Computed values

At the AM05 level, ZrPdSi (space group F-43m) shows an average volume per atom of 18.3 Å^3/atom.
According to DFT (LDA), Na2O (space group Fm-3m) has an average volume per atom of 13.3 Å^3/atom. As measured, it has a volume of 14.25 Å³/atom (diffraction).